Simulation summary

crystal, space group, system, theory, remark, result, lab value
WCu, P4/mmm, on the lattice of WIr, DFT-LDA, -, N(E) within ~0.2 eV of EF 0.792 states/eV per atom; avg. Fermi velocity vF 4.613 10⁵ m/s; polarization-averaged intraband plasma energy 6.521 eV; free-carrier plasma energy in the ab plane 7.199 eV; c-axis unscreened plasma energy 4.892 eV; orientationally averaged ρλ figure of merit 7.260 10⁻¹⁶ Ω m², -
WCdInF6, P312, -, HSE06 hybrid DFT, "doubtful: a missing or small moment may come from starting with too little spin, or none", N(E) within ~0.2 eV of EF 0.542 states/eV per atom, -
Ag5Sn, P-62m, -, optB88-vdW, -, N(E) within ~0.2 eV of EF 0.322 states/eV per atom, -
Ti5In, P-62m, +0.5% biaxial strain in the (0001) plane, HSE06 hybrid DFT, -, N(E) within ~0.2 eV of EF 0.562 states/eV per atom; strain energy 0.712 meV atom⁻¹; direction-averaged in-plane stress σip (positive for tension) 1.295 GPa, -
Nb3Cu2, I4/mmm, -, HSE06 hybrid DFT, -, N(E) within ~0.2 eV of EF 0.441 states/eV per atom, -
YScCuNi, F-43m, -, DFT-LDA, -, N(E) within ~0.2 eV of EF 0.716 states/eV per atom; avg. Fermi velocity vF 4.520 10⁵ m/s, -
Hg4Ag3, I4/mmm, -, HISS, -, N(E) within ~0.2 eV of EF 0.222 states/eV per atom, -
FePd2Cu, P4/mmm, -1.5% [001] uniaxial strain, r2SCAN+rVV10, -, N(E) within ~0.2 eV of EF 0.586 states/eV per atom; avg. Fermi velocity vF 4.862 10⁵ m/s; DOS spin polarization near EF -59.05 %; largest local spin magnetic moment μ_spin 3.363 Bohr magnetons; strain energy 0.493 meV atom⁻¹; stress along the uniaxial loading direction (positive for tension) -0.770 GPa, -
fluorite-type nickel disilicide, -, ε_biax = +1.2% in the (111) plane, DFT-LDA, -, N(E) within ~0.2 eV of EF 0.302 states/eV per atom; avg. Fermi velocity vF 6.771 10⁵ m/s; polarization-averaged intraband plasma energy 5.724 eV; free-carrier plasma energy in the ab plane 5.798 eV; c-axis unscreened plasma energy 5.574 eV; orientationally averaged ρλ figure of merit 12.29 10⁻¹⁶ Ω m², unstrained NiSi2 (Fm-3m): plasma energy 4.6 eV (Drude fit to optical constants); unstrained NiSi2 (Fm-3m): plasma energy 4.6 eV
sodium ozonide, P21, +0.5% [001] uniaxial strain, GGA-PBEsol, -, N(E) within ~0.2 eV of EF 1.157 states/eV per atom, -
NbRuIrMo, Pmmm, on the lattice of NbRuIrCo, mBEEF, -, N(E) within ~0.2 eV of EF 0.856 states/eV per atom; avg. Fermi velocity vF 6.191 10⁵ m/s, -
ScZrAu6, P4/mmm, -, r2SCAN meta-GGA, -, N(E) within ~0.2 eV of EF 0.794 states/eV per atom, -
Hf3Mn2In, Cmmm, -, r2SCAN meta-GGA, "doubtful: a missing or small moment may come from starting with too little spin, or none", N(E) within ~0.2 eV of EF 0.689 states/eV per atom, -
Pd4S, P-421c, "+3.6% uniaxial strain along [100], other dimensions held", GGA-PBEsol, -, N(E) within ~0.2 eV of EF 0.549 states/eV per atom; strain energy 14.05 meV atom⁻¹; stress along the uniaxial loading direction (positive for tension) 8.142 GPa, -
Ga3AlNSb3, Pmm2, -, r2SCAN meta-GGA, -, N(E) within ~0.2 eV of EF 0.129 states/eV per atom, -
MgHfPtZn, F-43m, -, HSE06 hybrid DFT, -, N(E) within ~0.2 eV of EF 0.362 states/eV per atom; avg. Fermi velocity vF 5.093 10⁵ m/s; G_VRH 51.64 GPa; Young's modulus E in the Hill approximation 136.8 GPa; C11 165.2 GPa; C12 112.0 GPa, -
SnCd3STe3, Pm, -, HSE06 hybrid DFT, -, N(E) within ~0.2 eV of EF 0.079 states/eV per atom, -
AuPd2Sn, I-4m2, same cell size and shape as AuAg2Sn, HSE06 hybrid DFT, -, N(E) within ~0.2 eV of EF 0.387 states/eV per atom; avg. Fermi velocity vF 9.771 10⁵ m/s, -
AuSn, Pnma, -, r2SCAN meta-GGA, -, N(E) within ~0.2 eV of EF 0.418 states/eV per atom, -
cadmium telluride, P63/mmc, -, r2SCAN meta-GGA, -, N(E) within ~0.2 eV of EF 0.212 states/eV per atom; avg. Fermi velocity vF 3.880 10⁵ m/s, -
W2Cr3Mo, Amm2, -, GGA-PBEsol, -, N(E) within ~0.2 eV of EF 0.662 states/eV per atom, -
Ti3Ir2Pt, P4/mmm, -, r2SCAN meta-GGA, -, N(E) within ~0.2 eV of EF 0.922 states/eV per atom, -
WRh2, Cmcm, -, r2SCAN meta-GGA, -, N(E) within ~0.2 eV of EF 0.778 states/eV per atom; polarization-averaged intraband plasma energy 4.794 eV; orientationally averaged ρλ figure of merit 9.485 10⁻¹⁶ Ω m², -
BaCuSn3, I4mm, ε_biax = -1% in the (100) plane, GGA-PBEsol, -, N(E) within ~0.2 eV of EF 0.271 states/eV per atom; strain energy 1.456 meV atom⁻¹; direction-averaged in-plane stress σip (positive for tension) -0.777 GPa, -
Pd4AuIn, C2/m, under an applied pressure of 12 GPa, WC, -, N(E) within ~0.2 eV of EF 0.460 states/eV per atom, -
TaAlC2, P4/mmm, -, DFT-LDA, -, N(E) within ~0.2 eV of EF 0.220 states/eV per atom; avg. Fermi velocity vF 5.120 10⁵ m/s, -
BaFe2Sb2, I4/mmm, -, TM, not the ground state, N(E) within ~0.2 eV of EF 0.749 states/eV per atom; DOS spin polarization near EF -43.14 %; largest local spin magnetic moment μ_spin 2.574 Bohr magnetons, -
Sn3CdO4, Amm2, -, vdW-DF3-opt2, -, N(E) within ~0.2 eV of EF 0.049 states/eV per atom, -
LiO8, Cm, under an applied pressure of 3 GPa, r2SCAN meta-GGA, -, N(E) within ~0.2 eV of EF 0.259 states/eV per atom, -
Mg3Pt2Ag, P4/mmm, -, GGA-PBEsol, -, N(E) within ~0.2 eV of EF 0.260 states/eV per atom; G_VRH 46.38 GPa; Young's modulus E in the Hill approximation 121.2 GPa; C11 174.7 GPa; C12 61.47 GPa; C13 90.38 GPa, -
Sc2ZnAl3, R-3m, -, BEEF-vdW, -, N(E) within ~0.2 eV of EF 0.755 states/eV per atom, -
In4AlNSb4, R3m, -, HSE06 hybrid DFT, -, N(E) within ~0.2 eV of EF 0.106 states/eV per atom, -